DFT results

Formula & Symmetry & Case & Method & Remark & Result & experimental value \\
\hline
α-SnS & Pnma & Co substituting for Sn, 1 in 16 & r2SCAN+rVV10 & - & calculated widest gap near the Fermi level 0.635 eV; calculated gap between filled and empty levels 0.635 eV & undoped SnS (orthorhombic, Pnma): band gap = 1.11 eV (single crystal, 77 K, indirect, optical absorption) \\
ilmenite nickel titanate & - & vanadium incorporated on the Ti sublattice, 1 in 8 & r2SCAN0 & not the ground state; doubtful & calculated widest gap near the Fermi level 3.634 eV; calculated gap between filled and empty levels 3.634 eV; net spin moment of the cell 15 μB; largest spin moment on one atom 1.759 μB & - \\
rhombohedral KB2SbO6 & R-3, rhombohedral & - & HISS & - & calculated widest gap near the Fermi level 6.864 eV; calculated gap between filled and empty levels 6.864 eV & - \\
In2GaAlP4 & Pm & - & DFT-HSE06 & - & calculated widest gap near the Fermi level 2.072 eV; calculated gap between filled and empty levels 2.072 eV & Al0.25Ga0.25In0.5P (alloy, F-43m): band gap = 2.25 eV (disordered alloy, at direct-indirect crossover composition) \\
orthorhombic HfBa2OS3 & Immm, orthorhombic & As_S center (next to 1 Hf), 1 in 15 & DFT-HSE06 & - & calculated widest gap near the Fermi level 1.432 eV; calculated gap between filled and empty levels 1.432 eV; net spin moment of the cell 1 μB; largest spin moment on one atom 0.520 μB & - \\
tetragonal ZnPdF4 & I-4, tetragonal & - & DFT-HSE06 & - & calculated widest gap near the Fermi level 3.658 eV; calculated gap between filled and empty levels 3.658 eV & - \\
Al5As4Sb & Cm & - & DFT (LDA) & - & calculated widest gap near the Fermi level 0.862 eV; calculated gap between filled and empty levels 0.862 eV & - \\
orthorhombic strontium metatantalate & Pnma, orthorhombic & - & DSH & - & calculated widest gap near the Fermi level 5.997 eV; calculated gap between filled and empty levels 5.997 eV & band gap = 4.4 eV (orthorhombic) \\
tetragonal cadmium diarsenide & I4_122, tetragonal & Na_Cd center, 1 in 8 & DFT-HSE06 & - & calculated widest gap near the Fermi level 1.018 eV; calculated gap between filled and empty levels 0.000 eV & undoped CdAs2 (I4122): band gap = 1.0 eV (approximate value, crystalline) \\
monoclinic InSeO3F & P2_1/m, monoclinic & H_O center (2-fold site), 1 in 12 & MS0 & doubtful & calculated widest gap near the Fermi level 1.377 eV & - \\
tetragonal PbTiO3 & P4mm & - & HISS & - & calculated widest gap near the Fermi level 3.638 eV; calculated gap between filled and empty levels 3.638 eV & - \\
monoclinic Al3In4P4As3 & Cm, monoclinic & Si_As center (site 2 of 3), 1 in 9 & DFT-HSE06 & - & calculated widest gap near the Fermi level 1.105 eV; calculated gap between filled and empty levels 0.000 eV & - \\
trigonal ordered Hg0.25Zn0.75S0.625Se0.375 & P3m1, trigonal & - & DFT-HSE06 & - & calculated widest gap near the Fermi level 0.860 eV; calculated gap between filled and empty levels 0.860 eV & - \\
monoclinic ordered Mg0.5Hg0.5Se & P2_1/m, monoclinic & Hg_i× center, 32-atom cell & DFT-HSE06 & - & calculated widest gap near the Fermi level 0.799 eV; calculated gap between filled and empty levels 0.799 eV & - \\
trigonal Nb6Mg3O11 & P-3m1, trigonal & Ge_Mg center (6-fold site), 1 in 6 & DFT-PBEsol & - & calculated widest gap near the Fermi level 0.278 eV; calculated gap between filled and empty levels 0.278 eV & - \\
orthorhombic Hg5O4Br2 & Ibam, orthorhombic & In_Hg center (site 1 of 3), 1 in 20 & DFT-HSE06 & - & calculated widest gap near the Fermi level 0.841 eV; calculated gap between filled and empty levels 0.000 eV & - \\
chalcopyrite zinc germanium phosphide & I-42d, tetragonal & Mg_Zn center, 1 in 8 & optB88-vdW & - & calculated widest gap near the Fermi level 1.255 eV; calculated gap between filled and empty levels 1.255 eV & undoped ZnGeP2 (I-42d): band gap = 2.0 eV (single crystal, absorption edge and electroreflectance) \\
tetragonal ordered BeZnS0.5Te1.5 & P-4m2, tetragonal & Te_Be× center, 32-atom cell & DFT-HSE06 & - & calculated widest gap near the Fermi level 0.801 eV; calculated gap between filled and empty levels 0.801 eV & - \\
monoclinic ordered Cd0.75Zn0.25Se & Pm, monoclinic & - & DD-r2SCANH & - & calculated widest gap near the Fermi level 2.092 eV; calculated gap between filled and empty levels 2.092 eV & - \\
trigonal ordered Zr0.2Ti0.8S2 & P-3m1, trigonal & - & r2SCAN0 & - & calculated widest gap near the Fermi level 1.635 eV; calculated gap between filled and empty levels 1.635 eV & - \\
FeAlF6 & R-3 & - & DFT-HSE06 & - & calculated widest gap near the Fermi level 5.587 eV; calculated gap between filled and empty levels 5.587 eV; largest spin moment on one atom 4.309 μB & - \\
monoclinic ordered Cd0.8Zn0.2Te & Cm, monoclinic & V_Te× center (site 1 of 5), 30-atom cell & DFT-r2SCAN & - & calculated widest gap near the Fermi level 1.516 eV; calculated gap between filled and empty levels 1.516 eV & Cd0.8Zn0.2Te (alloy, F-43m): optical gap = 1.57 eV (300 K, transmission cut-on energy, optical transmission) \\
trigonal Ga11GeSe6S6 & P31m, trigonal & close pair & GW (G0W0 from r2SCAN) & - & calculated widest gap near the Fermi level 1.256 eV; calculated gap between filled and empty levels 1.256 eV & - \\
K2NiF4-type potassium tetrafluorozincate & - & S_F center (6-fold site), 1 in 20 & DFT-HSE06 & - & calculated widest gap near the Fermi level 3.329 eV; calculated gap between filled and empty levels 2.042 eV; net spin moment of the cell 1 μB; largest spin moment on one atom 0.625 μB & - \\
rhombohedral ScY3O6 & R-3, rhombohedral & Sr_Sc center (site 2 of 2), 1 in 4 & DFT-HSE06 & - & calculated widest gap near the Fermi level 5.811 eV; calculated gap between filled and empty levels 0.000 eV; net spin moment of the cell 1 μB; largest spin moment on one atom 0.070 μB & - \\
tetragonal cadmium silicon phosphide & I-42d, tetragonal & Zn_Cd center, 10% Zn & DFT-HSE06 & - & calculated widest gap near the Fermi level 2.021 eV; calculated gap between filled and empty levels 2.021 eV & undoped CdSiP2 (chalcopyrite, I-42d): band gap = 2.2 eV (0 K) \\
fergusonite lutetium niobate & - & lutetium-site antimony, 12.5% Sb & DFT-HSE06 & - & calculated widest gap near the Fermi level 3.750 eV; calculated gap between filled and empty levels 3.750 eV & - \\
stannite Cu2HgSnSe4 & I-42m & Te substituting for Se, 1 in 16 & HSEsol & - & calculated widest gap near the Fermi level 0.331 eV; calculated gap between filled and empty levels 0.331 eV & undoped Cu2HgSnSe4 (stannite, I-42m): band gap = 0.17 eV (300 K, direct) \\
TlInTiF6 & Cm & - & DFT-HSE06 & - & calculated widest gap near the Fermi level 3.543 eV; calculated gap between filled and empty levels 3.543 eV & - \\
monoclinic TaBiBa2O6 & C2/m, monoclinic & P_O center (4-fold site), 1 in 18 & DFT-r2SCAN & - & calculated widest gap near the Fermi level 2.091 eV; calculated gap between filled and empty levels 0.639 eV & TaBiBa2O6 (R-3): band gap = 3.2 eV (film, 40 nm, optical absorption) \\
cubic AuK4Cl3 & Pm-3m, cubic & - & HISS & - & calculated widest gap near the Fermi level 4.548 eV; calculated gap between filled and empty levels 4.548 eV & - \\
stannite Cu2ZnGeS4 & I-42m & Bi substituting for Zn, 1 in 4 & vdW-DF3-opt1 & - & calculated widest gap near the Fermi level 0.259 eV; calculated gap between filled and empty levels 0.000 eV & undoped Cu2ZnGeS4 (stannite, I-42m): band gap = 2.25 eV (300 K, direct) \\